Computed values

- ZnSnS (space group No. 156): DFT (PBEsol) density of states within about 0.2 eV of the Fermi energy 0.334 states/eV per atom, average Fermi velocity 8.458 10⁵ m/s
- Zn5Sc3 (space group Cmmm): PET-OMAD-S (machine-learned potential) V/N 16.9 Å³ per atom
- Sr2Au2PAs (space group No. 187): r2SCAN meta-GGA V/N 24.0 Å³ per atom
- KFeAlH6 (space group No. 149), in the KOsAlH6 lattice: MS2 computed smallest direct gap 2.106 eV
- LiCu2SbS4 (space group No. 121): N12 formation energy per atom -0.40 eV/atom
- CaYPTe (space group No. 160): DFT-LDA polycrystalline shear modulus in the Voigt-Reuss-Hill approximation 43.62 GPa, E_Hill 106.8 GPa, c11 123.3 GPa, c12 31.92 GPa, c13 40.78 GPa, c33 107.7 GPa
- La3CuPbSe7 (space group P63): DFT (PBEsol) V/N 25.6 Å³ per atom
- BaSr2Ca3O6 (space group C2): r2SCAN meta-GGA V/N 19.1 Å³ per atom
- YScTe4 (space group No. 12): DFT (PBEsol) density of states within about 0.4 eV of the Fermi energy 0.371 states/eV per atom, energy relative to the ordered C2/c structure -2.336 meV/atom
- TlAlO2 (space group No. 46): r2SCAN meta-GGA V/N 14.9 Å³ per atom; vs experiment: TlAlO2 (R-3m): volume = 14.90 Å³/atom (diffraction)
- LiGaO2 (space group No. 194): MACE-MPA-0 (machine-learned potential) V/N 11.3 Å³ per atom; vs experiment: LiGaO2 (Pna21): volume = 10.75 Å³/atom (diffraction)
- Mn2Co3Si (space group No. 164): DFT (PBEsol) net magnetic moment μ 1.50 μ_B/atom
- Zn2Hg2SSe2Te (space group No. 38): HSE06 hybrid DFT formation energy per atom -0.50 eV/atom
- LuAu3As2 (space group No. 12), pressurized to 7.5 GPa: DFT (PBEsol) cell parameter a 15.24 Å, b lattice parameter 4.230 Å, c 7.092 Å, theoretical density 13.88 g/cm3, average nearest-neighbor distance 2.566 Å, shortest Lu–neighbor distance in the first coordination shell 2.784 Å
- VOBr2 (space group No. 71), collinear AFM, moments changing sign from one (110) plane to the next: rev-vdW-DF2 net magnetic moment μ 0.00 μ_B/atom
- Ca2RhZnO6 (space group C2/m), at 10 GPa: MGGAC maximum site-projected spin moment 1.528 μ_B
- CoTi3Cu4 (space group P4mm): rSCAN density of states within about 0.2 eV of the Fermi energy 0.968 states/eV per atom
- Sc2RuPd (space group Fm-3m): DFT-LDA (remark: doubtful: it includes the strain energy of another functional's geometry) formation energy per atom -0.77 eV/atom
- YSc2InN (space group No. 123): DFT (PBEsol) bulk modulus B 106 GPa
- Zn3SiO2F6 (space group No. 164): r2SCAN+D3(BJ) formation energy per atom -2.57 eV/atom
- K2Li2HfS4 (space group No. 12): PET-OMAD-S+D3(BJ) (machine-learned potential) polycrystalline shear modulus in the Voigt-Reuss-Hill approximation 29.71 GPa, E_Hill 73.03 GPa, polycrystalline Poisson's ratio ν (Hill average) 0.229, isotropic aggregate VP 4.748 km s⁻¹, transverse sound velocity vt of the polycrystalline aggregate 2.815 km s⁻¹, θD from elastic constants 344.1 K
- L10 NbIr, -1.6% isotropic strain within the (100) plane: r2SCAN meta-GGA density of states within about 0.2 eV of the Fermi energy 0.759 states/eV per atom, average Fermi velocity 6.465 10⁵ m/s, avg. in-plane stress (+ = tension) -8.807 GPa
- Co3Pt3Cu (space group Cm), +4.5% shear strain between [001] and [010]: HSE06 hybrid DFT computed Eg 0.00 eV
- HfPd2In (space group No. 123), uniaxially strained by +1.5% along [100]: DFT (PBEsol) V/N 17.8 Å³ per atom
- CsLi2Cl3 (space group No. 115): r2SCAN-L formation energy per atom -2.04 eV/atom
- NbCu2 (space group No. 71): r2SCAN meta-GGA V/N 13.7 Å³ per atom
- LuRhH6 (space group No. 166): DFT (PBEsol) bulk modulus B 90 GPa
- C5H5BO4 (space group No. 14), (001) biaxial strain, ε∥ = +2.4%, ε⊥ = 0: r2SCAN+D3(BJ)-ATM hole effective mass (harmonic mean over directions) 2.678 mₑ, energy relative to the unstrained structure 1.003 meV/atom, avg. in-plane stress (+ = tension) 0.650 GPa
- UPtSb (space group No. 194): MACE-MPA-0 (machine-learned potential) polycrystalline shear modulus in the Voigt-Reuss-Hill approximation 23.56 GPa, E_Hill 66.12 GPa, c11 144.5 GPa, c12 121.6 GPa, c13 92.81 GPa, c33 133.1 GPa
- KRb5Cu2Br4 (space group No. 12): DFT (PBEsol) (remark: without LO-TO splitting) maximum zone-center phonon frequency (no LO-TO splitting) 103 cm^-1
- CsYbS2 (space group No. 194): MS2 V/N 27.6 Å³ per atom
- MnCo2B4 (space group No. 71), 90° spin-spiral state: r2SCAN meta-GGA (remark: doubtful) energy relative to the solution from a ferromagnetic initial guess 10.50 meV per Mn atom